First-principles data

DFT-r2SCAN predicts that kesterite CZGSe has a calculated band-gap energy of 0.31 eV. As measured, it has a band gap of 1.38 eV (powder, diffuse reflectance). DFT-HSE06 predicts that GeSi3O8 in C2/m (under biaxial strain of +2.25% in the (010) plane, other dimensions fixed) has a calculated band-gap energy of 5.12 eV. PBE+D3(BJ) predicts that CdI2-type tin(IV) selenide (-0.75% [0001] uniaxial strain) has a calculated band-gap energy of 0.28 eV. In the lab, unstrained SnSe2 (P-3m1) shows an optical gap of 1.21 eV (300 K, piezoreflectance). DFT-r2SCAN predicts that scandium arsenide in Fm-3m (at the lattice parameters of YAs) has a calculated band-gap energy of 0.00 eV. When unstrained ScAs (Fm-3m) is measured, the band gap is 0 eV (metallic, no gap). HSE06@PBE predicts that Y3TaO7 in Cmmm (on the lattice of La3TaO7) has a calculated band-gap energy of 5.03 eV. DFT-HSE06 predicts that PbFCl-type lanthanum oxychloride has a calculated band-gap energy of 5.78 eV. DFT-PBEsol gives In6AlP5As2 in I4mm a calculated band-gap energy of 0.00 eV. DFT-PBEsol predicts that NbHfP in Pnma has a calculated band-gap energy of 0.00 eV. HSEsol gives stannic oxide in C222_1 (at the lattice parameters of TiO2) a calculated band-gap energy of 3.59 eV. In the lab, unstrained SnO2 (rutile, P42/mnm) shows a band gap of 3.8 eV (powder, UV-vis-NIR diffuse reflectance). DFT (LDA) predicts that PdCu3InBi in P-6m2 has a calculated band-gap energy of 0.00 eV. DFT-PBE gives Ba2MgF6 in P-3m1 a calculated band-gap energy of 5.21 eV. PBE0@PBE gives GeBrI in P3m1 (at the lattice parameters of SnBrI) a calculated band-gap energy of 3.33 eV. DFT-PBEsol predicts that Hf3ZrO8 in Amm2 (-1.5% biaxial strain in the (010) plane) has a calculated band-gap energy of 4.25 eV. GW (G0W0 from LDA) gives rock-salt cesium chloride (P = 3 GPa) a calculated band-gap energy of 7.71 eV. When CsCl (Pm-3m) at ambient pressure is measured, the band gap is 8.3 eV. r2SCAN+rVV10 predicts that Pb3ZrTi2O9 in Cmm2 (P = 7.5 GPa) has a calculated band-gap energy of 2.40 eV. DFT-PBE predicts that ReO3-type tungstic oxide (under biaxial strain of +2% in the (110) plane, other dimensions fixed) has a calculated band-gap energy of 0.44 eV. As measured, unstrained WO3 (monoclinic, P21/c) has a band gap of 2.8 eV. DFT-PBEsol gives W3MoO12 in P4 ((001) biaxial strain, ε = -0.5%) a calculated band-gap energy of 0.71 eV. DFT-HSE06 predicts that ThGeO4 in I41/amd (-3% uniaxial strain along [100], other dimensions held) has a calculated band-gap energy of 5.77 eV. DFT (LDA) gives ZrSnO4 in C2 a calculated band-gap energy of 2.58 eV. HSE06@PBE predicts that Sn2GeSi3N8 in Pm has a calculated band-gap energy of 3.18 eV. GW (G0W0 from PBEsol) predicts that Sn2Ge2SSe3 in Pm (+2.4% [100] uniaxial strain) (remark: doubtful: the k-points may have missed a band edge, or a crossing of bands) has a calculated band-gap energy of 0.87 eV. GW (G0W0 from PBE) gives GeSnO3 in Amm2 a calculated band-gap energy of 2.62 eV. HSE06@PBE gives Ga5P2As3 in Imm2 (-2% [010] uniaxial strain) a calculated band-gap energy of 1.77 eV. As measured, unstrained GaAs0.6P0.4 (alloy, F-43m) has a band gap of 1.91 eV (300 K). vdW-DF-cx gives PbSnSe2Te in R3m a calculated band-gap energy of 0.00 eV. DFT-r2SCAN gives CoNi3Si4 in R3 ((0001) biaxial strain, ε = -1%) a calculated band-gap energy of 0.00 eV. optB88-vdW gives TiMoSi2 in Pmm2 a calculated band-gap energy of 0.00 eV. PW91 gives GaInAsSb in C2/m a calculated band-gap energy of 0.00 eV. r2SCAN+D3(BJ) gives MgSnAs2 in R3m (-0.75% uniaxial strain along [11-20]) a calculated band-gap energy of 0.00 eV. DFT (LDA) gives Mn3PtN in P-4m2 (-3.6% biaxial strain in the (001) plane, other dimensions held) a calculated band-gap energy of 0.00 eV. DFT (LDA) predicts that B1 neodymium monoselenide has a calculated band-gap energy of 0.00 eV. When it is measured, the band gap is 0 eV (NaCl type, metallic, no gap). DFT-PBE predicts that NbSn2O6 in P-3m1 has a calculated band-gap energy of 0.00 eV. DFT-PBE gives antifluorite Rb2Se in Fm-3m (at 1 GPa) a calculated band-gap energy of 1.94 eV.